AgMoRh (No. 44) by DFT-HSE06 → volume 15 Å³/atom
Hg$_{4}$S$_{3}$Se$_{3}$Zn$_{2}$ (No. 156) by DFT-HSE06 → volume 26 Å³/atom
InLaSrZn (No. 216) by DFT-PBEsol → volume 29 Å³/atom
Fr2WOCl5 (I4mm), +1% biaxial strain in the (001) plane by HSE12 → volume 33 Å³/atom
BiSb3S4O4 (Amm2) by SOGGA → volume 17 Å³/atom
Hf2CAs (P63/mmc) by rev-vdW-DF2 → volume 16 Å³/atom
MgO$_{4}$SnZn$_{2}$ (No. 25) by DFT-PBEsol → volume 13 Å³/atom
Si$_{8}$TiVW$_{2}$ (No. 123) by PET-OMat-S (machine-learned potential) → volume 14 Å³/atom
CdN$_{2}$Si (No. 122) by DFT (LDA) → volume 11 Å³/atom
AlSc (No. 11) by PET-OMat-S (machine-learned potential) → volume 20 Å³/atom
ordered SrS$_{0.5}$Se$_{0.5}$ (No. 166) by DFT-PBEsol → volume 28 Å³/atom
Ni$_{3}$Sn (No. 194) by DFT-PBEsol → volume 12 Å³/atom [measured: volume = 12.89 Å³/atom (diffraction)]
I$_{6}$Na$_{2}$Pt (No. 148), +1.5% [11$\bar{2}$0] uniaxial strain by PET-OMat-S+D3(BJ) (machine-learned potential) → volume 34 Å³/atom
Al2SeS (Pmn21) by r²SCAN+D3(BJ) → volume 24 Å³/atom
ordered Sc$_{0.5}$Ga$_{0.5}$N (No. 10), +1.2% biaxial strain parallel to (100) by DFT-r2SCAN → volume 11 Å³/atom
IrNiSi$_{2}$ (No. 31) by DFT-r2SCAN → volume 13 Å³/atom
CoTa$_{3}$W$_{2}$ (No. 123) by SevenNet-l3i5 (machine-learned potential) → volume 16 Å³/atom
CuTe$_{4}$Zn$_{3}$ (No. 215), +1% biaxial strain parallel to (110) by DFT-HSE06 → volume 28 Å³/atom
ordered Na$_{0.25}$Li$_{0.75}$CuS (No. 12) by DFT-r2SCAN → volume 16 Å³/atom
gamma-CMo (No. 187) by DFT-HSE06 → volume 10 Å³/atom
NiRbSe$_{2}$ (No. 119) by DFT-r2SCAN → volume 26 Å³/atom
Al$_{2}$Co$_{2}$PbSi (No. 74) by MACE-MPA-0 (machine-learned potential) → volume 16 Å³/atom
InIr$_{2}$Y$_{2}$ (No. 71), +3% biaxial strain parallel to (100) by DFT (LDA) → volume 21 Å³/atom
Cu$_{2}$GaSi (No. 123) by PET-OMat-S (machine-learned potential) → volume 13 Å³/atom